HSE12s predicts that the (010) surface plane of K$_{2}$HSBr (P2$_{1}$/m) (14.4 Å film) has a computed minimum direct energy gap of 4.108 eV. HSE12 gives the (100) surface plane of PtSnS (Pca2$_{1}$) (9.2 Å film) (remark: doubtful: the k-points may have missed a band edge, or a crossing of bands) a computed minimum direct energy gap of 0.959 eV. HSE12 gives Hf$_{3}$S$_{5}$Te (P31m) a computed minimum direct energy gap of 2.256 eV and a direction-averaged hole mass m$_{h}$ (harmonic mean) of 0.384 m0. HSE06 hybrid DFT predicts that the (11$\bar{2}$0) surface plane of Rb$_{3}$OI (P6$_{3}$/mmc) (11.6 Å film) has a computed minimum direct energy gap of 1.417 eV. r2SCAN meta-GGA gives the (010) surface plane of ordered Ga$_{0.6}$Al$_{0.4}$As$_{0.8}$Sb$_{0.2}$ (Cm) (4.1 Å film) a computed minimum direct energy gap of 2.071 eV. HSE06@PBE gives a nanosheet of 4H-PbI$_{2}$ (2 layers) a computed minimum direct energy gap of 3.150 eV. As measured, PbI2 (P63mc) has an optical gap of 2.58 eV (nanostructure, 3 layers, 3 nm, 4 K, exciton photoluminescence peak wavelength). GGA-PBEsol predicts that the (110) surface plane of NaAuC$_{2}$ (P4/mmm) (10.5 Å film) has a computed minimum direct energy gap of 1.386 eV. HSE06 hybrid DFT gives the (100) surface plane of ordered In$_{0.4}$Ga$_{0.6}$As$_{0.4}$Sb$_{0.6}$ (Imm2) (4.3 Å film) a computed minimum direct energy gap of 1.200 eV. HISS+SOC gives the (11-20) surface of BaNiF6 (R-3m) (3.7 Å film) a computed minimum direct energy gap of 5.146 eV. HSE06 hybrid DFT gives the (001) surface plane of aragonite CaCO$_{3}$ (Pnma) (11.9 Å film) a computed minimum direct energy gap of 5.516 eV. HSE06 hybrid DFT gives a (100) film of TaAsO5 (about 10 Å thick (on the ordered crystal's own axes)) a computed minimum direct energy gap of 4.053 eV. HSE06 hybrid DFT gives the (100) surface plane of SnGe$_{4}$Si (I$\bar{4}$m2) (4.1 Å film, hydrogen-capped) a computed minimum direct energy gap of 2.233 eV and a surface energy referenced to the bulk and molecular H$_{2}$ of 0.247 J/m².